{"formula": "La2S3", "sg": "Pnma", "experiment": "a = 7.66, b = 4.22, c = 15.95 Å (diffraction, on the paper's own axes), density = 4.93 g/cm³ (type A)", "xc": "LDA", "a [Å]": 7.426, "length of lattice vector b [Å]": 4.092, "lattice parameter c [Å]": 15.51, "theoretical density [g/cm³]": 5.271, "mean nearest-neighbor separation [Å]": 2.844, "shortest nearest-neighbor distance [Å]": 2.830}
{"formula": "MoSi2", "sg": "Fmmm", "case": "Mn-for-Mo substitution, +0.75% biaxial strain in the (110) plane, 1/9 doping", "xc": "PBE", "a [Å]": 4.510, "length of lattice vector b [Å]": 4.582, "lattice parameter c [Å]": 7.928, "mean distance between the dopant and its 10 nearest neighbours [Å]": 2.602, "relative change in mean atomic volume [%]": -0.568}